First-principles data

Ba2CaB2O6 (No. 12) | a hybrid's calculation of manganese's light (HSE06 ΔSCF on r2SCAN+U's structure, scaled to measurement) | photon energy of Mn(II) emission 2.06 eV
K16N16O16ClF31 (No. 1) | r2SCANh | magnetic moment 0.00 μB/atom
AlZnBO4 (No. 62) | r²SCAN | calculated density 4.52 g/cm³ | decomposition energy (negative if stable) 41 meV/atom | E_coh per atom 5.79 eV/atom
HgBa2TeO6 (No. 12) | r²SCAN | average volume per atom 15.3 A^3/atom
Li3Zr4O2 (P-3m1) | r²SCAN | formation energy -1.23 eV/atom
VTiLa2O6 (No. 14) | r2SCAN+U | highest magnetic moment on any atom 2.04 μ_B | saturation magnetisation μ_0M_s 0.00 T | energy of the lowest non-ferromagnetic order relative to the ferromagnetic state -18 meV per magnetic atom
NbZrYO6 (No. 50) | r²SCAN | average volume per atom 11.9 A^3/atom
W12AlY11O48 (No. 8) | r2SCAN+U (remark: the magnetic order is undecided) | magnetic moment 0.17 μB/atom